{"compound": "ordered Cd0.5Zn0.5O", "space_group": "P4/mmm, no. 123", "method": "r2SCAN+rVV10", "cell volume per atom [Å3/atom]": 12}
{"compound": "Ni2Sn", "space_group": "P6_3/mmc, no. 194", "method": "PBEsol", "C33 [GPa]": 310.9, "C44 [GPa]": 30.13, "ν (Hill average)": 0.382, "aggregate compressional wave velocity VP [km/s]": 4.840, "vt (polycrystal) [km/s]": 2.118, "elastic-constant Debye temperature TD [K]": 299.3}
{"compound": "NaGaTe2", "system": "2D form", "method": "PW91", "remark": "doubtful", "N(E) within ~0.2 eV of EF [states/eV per atom]": 0.300}
{"compound": "CaAl2Si2", "space_group": "P-3m1, no. 164", "method": "PBEsol", "remark": "doubtful", "unscreened plasma energy in the basal plane [eV]": 2.623}
{"compound": "Al2SiO5", "space_group": "Cmcm, no. 63", "method": "SevenNet-l3i5 (machine-learned potential)", "total energy with respect to the P-1 structure [meV per atom]": 91.53}
{"compound": "orthorhombic MgSiN2", "space_group": "Pna21", "method": "revPBE", "calculated band gap [eV]": 4.0, "experimental value": "band gap 5.6 eV (wurtzite-type superstructure, orthorhombic, powder, X-ray absorption and emission spectroscopy)"}
{"compound": "insoluble anhydrite (CaSO4)", "system": "-1.5% biaxial strain in the (010) plane", "method": "PBEsol", "longest center-to-vertex distance in the S coordination polyhedron [Å]": 1.482, "out-of-plane strain ε⊥ for the (010) orientation [%]": 0.799}
{"compound": "Y3TlZnP4", "space_group": "P-43m, no. 215", "method": "PBE", "C44 [GPa]": 6.81}
{"compound": "ZrN", "space_group": "P-6m2", "method": "optB88-vdW", "remark": "doubtful: it includes the strain energy of another functional's geometry", "formation energy from the elements [eV atom⁻¹]": -1.6, "experimental value": "ZrN (B1, Fm-3m): formation enthalpy -368.4 kJ/mol"}
{"compound": "CsRbSnF6", "space_group": "P3m1, no. 156", "system": "+2% biaxial strain in the (10-10) plane, other dimensions held", "method": "PBEsol+D3(BJ)", "calculated minimum vertical band gap [eV]": 5.401}
{"compound": "YSc2Al3N6", "space_group": "Cm, no. 8", "method": "PBE", "hole effective mass mh* harmonically averaged over directions [mₑ]": 0.568}
{"compound": "zinc-blende HfN", "system": "+1% biaxial strain in the (110) plane", "method": "PBE", "N(E) within ~0.2 eV of EF [states/eV per atom]": 0.324, "average electron speed at the Fermi level [10⁵ m/s]": 7.398}